Computed values

When YSiBrF$_{4}$ (P2$_{1}$/m) is calculated with r2SCAN with independent particles and HSE06's gap, at 589 nm, the refractive-index anisotropy Δn at 589 nm (when below the direct energy gap) is 0.408 and the sub-direct-gap refractive index n(589 nm) is 1.70. When Ba3SrNiO5 (P4/nmm) is calculated with r2SCAN+U, the D$_{calc}$ is 5.88 g/cm3 and the decomposition energy ΔE$_{d}$ (compound minus competing phases) is 24 meV atom⁻¹. We ran r2SCAN+rVV10 on KAcS$_{2}$(001) surface (I4$_{1}$/amd) and found that its E$_{surf}$ is 0.6 J/m². When HgSO$_{4}$ (Cmcm) is calculated with HSE, the atomic volume is 14 Å3/atom. Experiment gives HgSO4 (Pmn21) a volume of 12.65 Å³/atom (diffraction). We ran isotropic Eliashberg theory in PBEsol on Co3BeSi4 (C2/m) and found that its T$_{c}$ (isotropic Migdal–Eliashberg) is 1.2 K. When MgCdBiSb$_{3}$ (P1) is calculated with r2SCAN+rVV10, the E$_{form}$ is -0.1 eV per atom. We ran HSE on MgCdGe$_{2}$P$_{4}$ (I$\bar{4}$) and found that its calculated minimum vertical gap between the valence and conduction bands is 2.18 eV. We ran r2SCAN+rVV10 on Tl$_{2}$SrSb$_{4}$Si$_{4}$O$_{20}$ (Pc) and found that its bulk modulus is 83 GPa. We ran r²SCAN on Zn13Sb10 (C2) and found that its magnetic moment per atom is 0.0 μB/atom. We ran r²SCAN on TaVN (P4/nmm) and found that its D$_{calc}$ is 11.81 g/cm3, its decomposition energy ΔE$_{d}$ (compound minus competing phases) is 62 meV atom⁻¹, its cohesive energy per atom is 6.81 eV per atom and its DOS at the Fermi level is 0.42 per eV per atom. We ran r2SCANh, of the electrons alone, at long wavelengths on HfTaO$_{3}$N (P2$_{1}$) and found that its birefringence is 0.117 and its index of refraction is 2.372. When Ta$_{2}$In$_{2}$CS$_{2}$ (R$\bar{3}$m) is calculated with vdW-DF3-opt2, the atomic volume is 19 Å3/atom. When MgTiTaN$_{3}$ (P$\bar{6}$m2) is calculated with r²SCAN, the modulus of rigidity is 177 GPa and the Young's modulus is 431 GPa. When Rh8ZnGeSi2 (Pm) (spin-orbit: if heavy) is calculated with r²SCAN, the phonon-limited resistivity at 300 K along the most conductive direction (r2SCAN, with any spin-orbit correction) is 50.19 uOhm cm, the resistivity anisotropy ρ$_{max}$/ρ$_{min}$ (r2SCAN, with any spin-orbit correction) is 1.30, the Ziman resistivity ρ$_{e}$-ph at T = 77 K (r²SCAN plus SOC correction, if any) is 8.63 uOhm cm, the temperature coefficient of the phonon-limited resistivity at 300 K (r2SCAN, with any spin-orbit correction) is 0.364 % per K, the r2SCAN Drude scattering time τ of electrons at 300 K, including any SOC correction is 11.5 fs and the ω$_{p}$ (r2SCAN + SOC correction, if any) is 2.75 eV. We ran r²SCAN on Hf$_{2}$TiPt$_{3}$Zn$_{3}$ (Cmcm) and found that its bulk modulus is 172 GPa. When Ba$_{6}$LaY(BO$_{3}$)$_{6}$ (R$\bar{3}$) is calculated with HSE, the calculated band-gap energy is 6.4 eV. When BaSn$_{3}$S$_{4}$(3$\bar{1}$$\bar{2}$1) surface (R3) is calculated with r2SCAN+rVV10, the E$_{surf}$ is 0.4 J/m². We ran r²SCAN on Ru$_{5}$Si$_{3}$(103) surface (P4/mmm) and found that its E$_{surf}$ is 2.2 J/m². When Li4RhH4 (I4/m) (spin-orbit: if heavy) is calculated with r2SCAN with the coupling to phonons, the electronic heat capacity coefficient calculated with r2SCAN, after any correction for spin-orbit interaction is 3.51 mJ/(mol K²). When NaLiB$_{2}$C$_{2}$ (Pbam) is calculated with r²SCAN, the bulk modulus is 140 GPa. When Cu$_{2}$GeO$_{3}$ (Amm2) is calculated with HSE, the atomic volume is 15 Å3/atom. We ran phonons alone in r2SCAN, at 300 K on Mg$_{2}$TiN$_{2}$ (P$\bar{3}$m1) and found that its electron λ$_{mfp}$ (300 K, r2SCAN) is 13.1 nm. When LuIr$_{3}$B (Pm$\bar{3}$m) (gap: HSE06, wavelength: 365, period: 100, width: 30, height: 150) is calculated with r2SCAN, with independent particles, the real part of the film's complex refractive index at 365 nm is 2.91 and the 365 nm k value of the film is 2.66. When BaLaNb$_{2}$O$_{3}$N$_{3}$ (P1) is calculated with HSE, the calculated minimum vertical gap between the valence and conduction bands is 2.83 eV, the calculated band gap with SOC is 2.78 eV, the D$_{calc}$ is 6.69 g/cm3 and the decomposition energy ΔE$_{d}$ (compound minus competing phases) is 23 meV atom⁻¹. When Sc$_{3}$Se$_{4}$ (C2/m) is calculated with r2SCAN+rVV10, the spin polarization P of the electric current (P < 0 for minority spin) is 0.00 %, the RMS Fermi velocity v$_{F}$,rms is 5.01 10⁵ m/s, the minimum directional plasma frequency is 2.75 eV, the ρλ is 26.5 10⁻¹⁶ Ω m², the resistivity–mean free path product along the most favorable axis is 20.9 10⁻¹⁶ Ω m² and the highest ρλ among the transport axes is 32.6 10⁻¹⁶ Ω m². When MgGa2SiAs4 (I-42m) is calculated with HSE, the calculated minimum vertical gap between the valence and conduction bands is 1.61 eV. We ran r²SCAN on Mn$_{2}$Co$_{3}$Si$_{2}$ (Immm) and found that its atomic volume is 12 Å3/atom. When Ta$_{3}$Be$_{2}$GaC (Fd$\bar{3}$m) is calculated with r2SCAN, intrinsic part, bands filled at 300 K, the spin Hall conductivity (r2SCAN) is -1682 ħ/e S/cm and the r²SCAN intrinsic SHC for a spin current polarized along its flow direction is 0 ħ/e S/cm. When ZnThN$_{2}$ (R$\bar{3}$m) is calculated with r2SCAN, from the elastic constants, the v$_{L}$ (polycrystal) is 4.96 km/s, the polycrystalline transverse sound velocity is 2.24 km/s and the elastic Debye temperature is 269 K. We ran r²SCAN on ZnTiMoO$_{6}$(010) surface (Pbcn) and found that its ionization potential is 7.4 eV. When LiAuSb (F$\bar{4}$3m) is calculated with r²SCAN, the magnetic moment per atom is 0.0 μB/atom. When pyrite-type RuTe$_{2}$ is calculated with r²SCAN, the magnetic moment per atom is 0.0 μB/atom.